Calculated properties

HfSnS₂Se₂ (C2) was studied in DFT-PBEsol (remark: doubtful), where its average high-frequency dielectric constant equals 6.755 and its zero-frequency electronic refractive index (directional average) equals 2.599.

Within PBE+D2, SnGeS2 (R-3m) is found to have a V/N of 21.4 Å3/atom.

TaCo2 (Fd-3m) (+1% biaxial strain in the (111) plane) was studied in PET-OMat-S (machine-learned potential), where its strain energy equals 3.321 meV/atom and its mean biaxial stress (tension positive) equals 4.095 GPa.

MgAg₂ (Immm) was studied in DFT (r2SCAN) (remark: without LO-TO splitting), where its highest optical phonon frequency at Γ equals 219 cm⁻¹.

Within r²SCAN+rVV10, AlPb₂TaO₆ (Amm2) (remark: doubtful) is found to have an effective mass of electrons of 0.47 m_0.

An atomically thin sheet of ScAlO₃ was studied in LAK (remark: doubtful), where its ionization potential (IP) equals 8.15 eV.

Within MS2, WTaSe₂Te₂ (P3m1) is found to have a calculated band-gap energy of 0.00 eV.

GeSi2N4 (P21/m) (+1% uniaxial strain along [001]) was studied in DFT-PBE, where its effective mass of electrons equals 0.42 m_0.

Within mBJ, ordered ScTa₀.₅Nb₀.₅O₄ (P2) (+2.25% shear strain between [010] and [100]) (remark: doubtful) is found to have a mh* (harmonic average over directions) of 3.229 m_0.

Within MACE-MPA-0 (machine-learned potential), NaBiHf₂O₆ (R3) (at 4 GPa) is found to have a V/N of 13.3 Å3/atom.

Within MACE-MPA-0 (machine-learned potential), MoFeP₂ (P-3m1) is found to have a bulk elastic modulus of 219 GPa.

When AlP (phase not stated) is measured, the smallest direct gap is 3.62 eV (77 K). wurtzite AlP was studied in HSE06@PBE, where its calculated lowest direct bandgap equals 3.226 eV.

Within DFT-PBE, AuInO₃ (C2/c) (-2% biaxial strain in the (010) plane) is found to have a strain energy of 7.397 meV/atom and a mean biaxial stress (tension positive) of -3.936 GPa.

Within AM05, NiMoAl₁₀ (P312) is found to have a V/N of 14.8 Å3/atom.

Within RPBE, an atomically thin sheet of P is found to have a conduction band minimum below the vacuum level of 3.98 eV.

CoPd2Si6 (Immm) was studied in DFT-PBE, where its calculated band-gap energy equals 0.00 eV.

Experiment gives unstrained Zr0.5Ti0.5O2 (zirconium titanate, Zr/Ti disordered, Pbcn) a highest zone-centre phonon of 790 cm⁻¹ (powder, Raman spectroscopy). ordered Zr₀.₅Ti₀.₅O₂ (Cmmm) (-1.6% biaxial strain in the (100) plane) was studied in DFT-PBE (remark: without LO-TO splitting), where its highest optical phonon frequency at Γ equals 791 cm⁻¹.

BeHg₃Zn₂Te₆ (Cm) was studied in PET-MAD-S 1.6+D3(BJ) (machine-learned potential), where its lowest q = 0 optical phonon frequency ν_opt (minus sign if imaginary) equals 17.92 cm⁻¹.

LiIO₃ (P6₃) (+2% biaxial strain in the (0001) plane) was studied in MACE-MPA-0+D3(BJ) (machine-learned potential), where its strain energy equals 3.890 meV/atom and its mean biaxial stress (tension positive) equals 2.318 GPa.

Within DFT-PBE, Pt₂InBi (Pmn2₁) is found to have a mean density of states in a window of roughly ±0.2 eV centred on EF of 0.485 states/eV per atom.

Within DFT-PBEsol, TaSiC2 (P63mc) is found to have a cell parameter a of 3.203 Å, a cell length c of 10.98 Å, a ρ of 7.933 g/cc and a mean NN distance of 1.957 Å.

CaMg₁₄Nb (P-6m2) (+1.6% biaxial strain in the (0001) plane) was studied in r²SCAN+D3(BJ), where its V/N equals 22.9 Å3/atom.

ordered MoS₀.₂₅Se₁.₇₅ (Pm) (+1% uniaxial strain along [100]) was studied in PBE0@PBE, where its calculated lowest direct bandgap equals 2.417 eV.

Within PET-OMat-S (machine-learned potential), ordered InP₀.₅As₀.₅ (P-4m2) is found to have an energy per atom referenced to the R-3m structure of -218.5 meV/atom.